- ZnSb2 (space group P4_32_12): HSE06 lattice parameter a 5.961 Å, c-axis length 21.28 Å, crystallographic density Dx 5.427 g/cm³, mean nearest-neighbour (NN) spacing 2.659 Å, minimum nearest-neighbour distance 2.658 Å
- HgPtCl6 (space group C2/m), atomically thin sheet, number of layers: 2: HISS calculated smallest valence-to-conduction band gap at the same k-point 3.182 eV
- BeZnTe2 (space group Pmc21), (010) surface, 14.3 Å film: r2SCAN+rVV10 surface formation energy 0.47 J m-2
- GaAlPAs (space group P3m1), (11-20) surface, 3.9 Å film: PET-OMat-S (machine-learned potential) surface formation energy 0.54 J m-2
- Nb5WMn4 (110) (space group P4/mmm), slab thickness = 6.5 Å: PBEsol density of states within about 0.2 eV of the Fermi energy 1.089 states/eV per atom, spin polarization near the Fermi level -28.18 %, max. atomic spin moment ms 1.748 μB
- monoclinic zirconium(IV) oxide (space group P2_1/c), Mo replacing Zr (Mo_Zr), 1 out of 8: HSE06 (remark: doubtful) calculated largest spacing between adjacent energy levels near the Fermi level 3.044 eV [expt.: undoped ZrO2 (P21/c): band gap = 5.5 eV]
- PdGeS2Se (space group C2/m), P substituting for S (2-fold site), 1 in 12: r2SCAN+rVV10 total spin moment per cell 1 μB, max. atomic spin moment ms 0.449 μB
- W (space group Im-3m), Li substituting for W, 1 in 32: HSE06 density of states within about 0.4 eV of the Fermi energy 0.320 states/eV per atom